Simulation summary

* α-hafnium, +0.5% (101̄0) biaxial strain: PET-MAD-S 1.6 (machine-learned potential) lowest zone-centre optic mode frequency (negative when imaginary) 79.40 cm^-1
* defect chalcopyrite cadmium indium telluride: PET-OMat-S (machine-learned potential) mean atomic volume 37.4 Å³ per atom; vs lab value: volume = 34.10 Å³/atom (diffraction)
* Sc₂AsS (C2/m, No. 12): HSE06 theoretical bandgap energy 0.00 eV
* Ga₄NP₂Sb (P3m1, No. 156): HISS DOS near EF (about ±0.2 eV) 0.070 states/eV per atom, Hill shear modulus 43.10 GPa, VRH Young's modulus 111.8 GPa, second-order elastic constant C11 139.4 GPa, second-order elastic constant C12 75.81 GPa, second-order elastic constant C13 47.62 GPa